Calculated properties

| Compound | Symmetry | Case | Functional | Result | experimental value |
|---|---|---|---|---|---|
| TaSbO<sub>5</sub> | I4mm, tetragonal | at 1.5 gigapascals | SevenNet-0 (machine-learned potential) | volume 18.6 Å3/atom | - |
| Nb<sub>3</sub>TaSi<sub>3</sub>Ge | Pm, monoclinic | - | DFT (PBEsol) | volume 16.0 Å3/atom | - |
| HfTiW2Si4 | Pmm2 | - | PW91 | density of states within about 0.2 eV of the Fermi energy 0.464 states/eV per atom | - |
| TaCaO<sub>3</sub> | Pm-3m, cubic | [110] axis strained uniaxially by -0.75% | DFT (PBEsol) | volume 12.7 Å3/atom | - |
| ZnMg<sub>2</sub>O<sub>3</sub> | P3m1, trigonal | P3m1 site ordering, fraction of unlike pairs = 33% | rigid-ion Morse (force field) | volume 11.9 Å3/atom | - |
| In<sub>2</sub>CN | R-3m, rhombohedral | using the Sc<sub>2</sub>CN cell parameters | PET-OMat-S (machine-learned potential) | K<sub>0</sub> 221 GPa | - |
| L10 NiFe | P4/mmm | +3% biaxial strain in the (100) plane | DFT (PBEsol) | c 3.639 Å; calculated density 8.454 g/cm³; average nearest-neighbor distance ⟨d<sub>NN</sub>⟩ 2.433 Å; smallest first-neighbour distance of nickel 2.433 Å; distance from Ni to its farthest first-shell neighbor 2.541 Å; lattice strain perpendicular to the (100) planes -1.395 % | unstrained NiFe (P4/mmm): a = 2.533, c = 3.582 Å (diffraction); unstrained NiFe (tetrataenite, P4/mmm): density 8.275 g/cm³ (calculated from cell) |
| ordered MoSe<sub>0.5</sub>S<sub>1.5</sub> | - | atomically thin sheet, +1.6% in-plane biaxial strain | HSE03 | calculated E<sub>g</sub>^dir 1.968 eV | - |
| hcp Mg | - | - | vdW-DF-cx | calculated band gap E<sub>g</sub> 0.00 eV | band gap 0 eV (hex, a metal, no gap) |
| Zn<sub>4</sub>GeSiO<sub>8</sub> | I-4, tetragonal | - | MACE-MPA-0 (machine-learned potential) | volume 12.2 Å3/atom | - |
| SnGeO<sub>3</sub> | C2/m, monoclinic | ε<sub>biax</sub> = -1.5% in the (001) plane | vdW-DF-cx | directionally averaged hole effective mass (harmonic mean) 0.443 m_0 | - |
| TiMg<sub>2</sub>SiO<sub>6</sub> | R3, rhombohedral | - | DFT (PBE) | directionally averaged hole effective mass (harmonic mean) 1.668 m_0 | - |